Calculations on SnHfO₄ (space group Cmmm, orthorhombic) with GGA-PBE yield an atomic volume of 13 Å³ per atom.
Calculations on Ta₂Mo₃ (space group R-3m, rhombohedral) with GGA-PBEsol yield an atomic volume of 16 Å³ per atom.
Calculations on LiGaS2 (space group I-42d) with r2SCAN meta-GGA yield a hole effective mass (harmonic mean over directions) of 0.617 mₑ.
With Stillinger-Weber (force field), we obtain for cubic CdTe (-3% uniaxial strain parallel to [111]) an atomic volume of 34 Å³ per atom. Measurements on unstrained CdTe (F-43m) find a volume of 34.01 Å³/atom (diffraction).
With GGA-PBEsol, we obtain for YAlGe (space group I41md) (remark: doubtful) a mean density of states in a window of roughly ±0.2 eV centred on E_F of 0.131 states/eV per atom.
Calculations on KTaO3 (space group Pm-3m) (+1% biaxial strain in the (001) plane) with PET-OMAD-S+D3(BJ) (machine-learned potential) yield an atomic volume of 13 Å³ per atom. Measurements on unstrained KTaO3 (Pm-3m) find a volume of 12.69 Å³/atom (298 K, diffraction).
With GGA-PBEsol, we obtain for LiCu (space group P4/mmm) an atomic volume of 12 Å³ per atom.
With GW (G0W0@PBE), we obtain for TiSi₂C₃ (space group P3m1, trigonal) (under biaxial strain of +1.5% in the (0001) plane) a calculated min. direct gap of 1.912 eV.